DFT results

| compound | symmetry | system | lab value | functional | remark | result |
|---|---|---|---|---|---|---|
| HfTiN | Cmmm | - | - | GGA-PBE | - | electronic density of states near the Fermi level (within about 0.2 eV) 0.467 states/eV per atom |
| Ba2HfZrO6 | P4/mmm, #123 | - | - | HSE | - | computed largest gap near E_F 4.795 eV; computed electronic gap between occupied and empty levels 4.795 eV |
| Hf3ZrN4 | Pmmm | neutral C interstitial, 32-atom cell, from the pure elements | - | GGA-PBEsol | - | ΔE_f 4.42 eV |
| wurtzite AlN | P63mc | (10-10) surface, 5.4 Å film | AlN (P63mc): ionisation energy 9.5 eV (air-exposed epitaxial film, unchanged after sputter and anneal, synchrotron ARUPS) | DFT-LDA | - | ionization potential 5.96 eV |
| InAlN2 | R-3m | - | - | GGA-PBEsol | - | cell parameter a 3.075 angstrom; lattice parameter c 15.27 angstrom |
| skippenite (Bi2Se2Te) | R-3m | - | a = 4.183, c = 29.137 Å (tetradymite-type), density 7.94 g/cm³ (tetradymite structure, from X-ray cell) | PBE+D3(BJ) | - | cell parameter a 4.234 angstrom; lattice parameter c 28.92 angstrom; calculated density 7.807 g/cc; mean NN distance 2.949 angstrom; average layer-to-layer distance 9.639 angstrom |
| scheelite-type YVO4 | I41/a | - | YVO4 (I41/amd): volume 13.28 Å³/atom (diffraction) | PET-MAD-S 1.6 (machine-learned potential) | - | atomic volume 11.8 Å^3/atom |
| BaSr2Ti3O9 | P-3m1 | neutral Ti vacancy (site 1 of 2), 30-atom cell | - | r²SCAN | - | net spin magnetic moment per cell 4 Bohr magnetons; maximum site-projected spin moment 0.569 Bohr magnetons |
| CaGaGe | P63/mmc | Al substituting for Ge, 1 in 12 | - | SevenNet-l3i5 (machine-learned potential) | - | energy of substitution 0.48 eV |
| CuO (cupric oxide) | P42/mmc, #131 | neutral Li interstitial (Li(i)), supercell of 32 atoms | - | vdW-DF-C09 | - | electronic density of states near the Fermi level (within about 0.4 eV) 0.545 states/eV per atom |
| TiNbSi4(1 1 0) slab | F222, #22 | film 4.1 angstroms in thickness | - | r²SCAN | doubtful | electronic density of states near the Fermi level (within about 0.2 eV) 0.520 states/eV per atom |
| ScSbSeTe2 | R3m, #160 | - | - | MACE-MPA-0 (machine-learned potential) | doubtful: it includes the strain energy of another functional's geometry | E_form -0.76 eV per atom |
| Sc3P2 | P4/m | - | - | MACE-MPA-0 (machine-learned potential) | - | Voigt–Reuss–Hill shear modulus 55.96 GPa; Young's modulus (Voigt–Reuss–Hill average) 139.4 GPa; stiffness matrix element C11 173.6 GPa; stiffness matrix element C12 63.56 GPa; stiffness matrix element C13 49.88 GPa; stiffness matrix element C33 151.3 GPa |
| Ta2NbP3 | P-62m | (10-10) surface, 9.9 Å film | - | PET-OMat-S (machine-learned potential) | - | surface energy 2.36 J m⁻² |
| ordered Sb2Se1.5S1.5 | - | atomically thin sheet | - | r²SCAN | doubtful: it includes the strain energy of another functional's geometry | E_form -0.24 eV per atom |
| Ge3SSeTe(0 1 0) slab | Cm, #8 | film 4.0 angstroms in thickness | - | DFT-LDA | doubtful: it includes the strain energy of another functional's geometry | surface energy 0.38 J m⁻² |
| In2Ga3P2Sb3 | Imm2, #44 | - | - | DFT-LDA | - | E_form -0.16 eV per atom |
| monoclinic sodium hydroxide | - | neutral H self-interstitial (H(i)), supercell of 24 atoms | - | GGA-PBE | - | displacement d_max of the most displaced host atom 0.168 angstrom |
| MgCd2Zn3O6 | P3m1, #156 | Ag-on-Zn substitution (Ag(Zn)) (site 2 of 3), 1 out of 9 | - | MACE-MPA-0 (machine-learned potential) | - | energy of substitution 3.31 eV |
| ilmenite lithium niobate | - | Pb-on-Li substitution (Pb(Li)), 1 out of 8 | undoped LiNbO3 (R3c): optical gap 3.8 eV (optical absorption) | HSE06@PBE | - | computed largest gap near E_F 3.326 eV; computed electronic gap between occupied and empty levels 0.914 eV; net spin magnetic moment per cell 0.998 Bohr magnetons; maximum site-projected spin moment 0.353 Bohr magnetons |
| fcc cobalt | - | - | bulk modulus 182 GPa (300 K) | GGA-PBE | - | compression modulus 220 GPa |
| MoGeSi(1 0 0) slab | Cmmm, #65 | film 9.3 angstroms in thickness | - | GGA-PBEsol | - | electronic density of states near the Fermi level (within about 0.2 eV) 0.569 states/eV per atom |
| CoNiAl2(0 0 1) slab | P21, #4 | film 9.1 angstroms in thickness | - | GGA-PBEsol | - | electronic density of states near the Fermi level (within about 0.2 eV) 0.639 states/eV per atom |
| InGaPAs(11-20) slab | R3m, #160 | film 8.3 angstroms in thickness | - | GGA-PBE | - | ionization potential 5.10 eV |